BaSi (Cmcm), (001) surface, 10.2 Å film by GGA-PBEsol -> WF 2.6 eV
TiAu4 (I4/m), (110) slab, 9.1 Å film by GGA-PBE -> WF 4.8 eV
ordered NiGe0.5Si0.5 (Pmm2), (110) slab, 6.9 Å film by GGA-PBE -> WF 4.7 eV
alpha-TiO, (100) slab, 9.7 Å film by rev-vdW-DF2 -> WF 2.9 eV [experimental value: TiO (phase not stated): work function 4.7 eV (photoemission spectroscopy)]
W3MoSTe7 (Pm), sheet, 2 layers by GGA-PBEsol (remark: doubtful) -> WF 3.6 eV
RuNiGe2 (Pmc21), (010) surface, 18.5 Å film by GGA-PBEsol -> WF 4.4 eV
Ni3Sn4 (C2/m), (001) slab, 15.0 Å film by GGA-PBE -> WF 4.4 eV
YRu2P2 (I4/mmm), (100) slab, 10.0 Å film by GGA-PBE -> WF 4.2 eV
CaSi2, (11-20) slab, about 10 Å thick, with Ba for the outermost Ca by GGA-PBEsol -> WF 3.1 eV
tetragonal BaFe2As2 (I4/mmm), (100) slab, 5.9 Å film by GGA-PBEsol -> WF 3.2 eV [experimental value: BaFe2As2 (122-type iron arsenide, I4/mmm): work function 1.8 eV ((001) face, photoemission spectroscopy)]
orthorhombic perovskite CaRuO3, (100) slab, 5.5 Å film by GGA-PBE -> WF 4.4 eV
PdNiSi2 (Pmn2_1), (100) slab, 8.5 Å film by revPBE -> WF 4.5 eV
MoNi4 (I4/m), (110) slab, 8.1 Å film by vdW-DF2 -> WF 4.4 eV
LaFe2Si2 (I4/mmm), (100) surface, 8.1 Å film by rVV10 (remark: doubtful) -> WF 4.3 eV
TiPdGe (P-62m), (10-10) slab, 18.9 Å film by GGA-PBE -> WF 4.3 eV
Ta2GaAl (Pmmm), (110) surface, 7.0 Å film by GGA-PBEsol -> WF 4.7 eV
hcp Cu, (0001) slab, 12.6 Å film by PW91 -> WF 4.4 eV [experimental value: Cu (Fm-3m): work function 4.48 eV (approximate, photoelectric threshold)]
RuIr (R-3m), (11-20) surface, 5.4 Å film by GGA-PBEsol -> WF 4.9 eV
Sn4S4Te3Se (P3m1), 2D sheet, 2 layers by GGA-PBEsol (remark: doubtful) -> WF 4.9 eV
CoNiGeSi (Pmn2_1), (010) slab, 16.0 Å film by GGA-PBE -> WF 4.7 eV
B2 ScRh (Pm-3m), (110) surface, 9.0 Å film by r²SCAN -> WF 4.1 eV
CuO (P4_2/mmc), (101) slab, 10.3 Å film by RPBE -> WF 5.3 eV [experimental value: CuO (C2/c): work function 5.34 eV (photoemission)]
SrIn2, (10-10) slab, about 9 Å thick by GGA-PBEsol -> WF 4.3 eV
FeMn (Pm-3m), (110) slab, 5.9 Å film by LDA -> WF 5.3 eV